Within r²SCAN, Sr8Mn2FeN8 in No. 12 is found to have an elastic tensor component C46 of 3.1 GPa. Within r²SCAN+rVV10, Sr7Bi3N2 in Cmmm is found to have an intensity reflection coefficient at 450 nm of 34 %, an intensity reflection coefficient at 550 nm of 30 %, an intensity reflection coefficient at 633 nm of 26 % and an intensity reflection coefficient at 650 nm of 25 %. When Ba3Zn3(TeO6)(PO4)2 (P321) is measured, the volume is 14.28 Å³/atom (293 K, diffraction). langasite-type Ba3Zn3(TeO6)(PO4)2 was studied in r²SCAN, where its volume per atom equals 14.3 A^3/atom. CsRb2KV2O7 in C2/m was studied in r²SCAN shifted to the HSE06 gap, where its static index of refraction (electronic only) equals 1.76, its optical dielectric constant equals 3.10, its refractive index n (λ = 589 nm) equals 1.80, its static electronic birefringence equals 0.098, its birefringence at a wavelength of 589 nm equals 0.103 and its Abbe number (ν_d) equals 30. VSbS4 in C2/m was studied in r²SCAN+rVV10 shifted to the HSE06 gap, where its static index of refraction (electronic only) equals 3.43, its optical dielectric constant equals 11.8, its refractive index n (λ = 589 nm) equals 3.24, its static electronic birefringence equals 1.013, its birefringence at a wavelength of 589 nm equals 0.926 and its direct absorption edge (α = 1 μm⁻¹) equals 1.35 eV. Within r²SCAN, DyNiZn in No. 189 is found to have a D(E_F) of 0.70 per eV per atom. Within r²SCAN, CuPaS3 in Cmcm is found to have a m_e* (DOS) of 20 m0, a CB effective density of states at room temperature of 2.3e+21 cm⁻³, an energy of the next conduction band above the lowest one of 0.00 eV, a hole mass of 0.33 m0, a m_dh* of 0.44 m0 and a 300 K effective density of valence-band states N_V of 7.2e+18 cm⁻³. Within r²SCAN, Mo4InAlC2 in No. 187 is found to have a 4d-projected electron count per Mo site in the occupied bands of 5.2, a Mo 4d-band center vs. E_F (occupied states) of -3.42 eV, a 5s-projected electron count per In site in the occupied bands of 1.0, an In 5s-band center vs. E_F (occupied states) of -6.56 eV, a 5p-projected electron count per In site in the occupied bands of 2.1 and an In 5p-band center vs. E_F (occupied states) of -4.06 eV.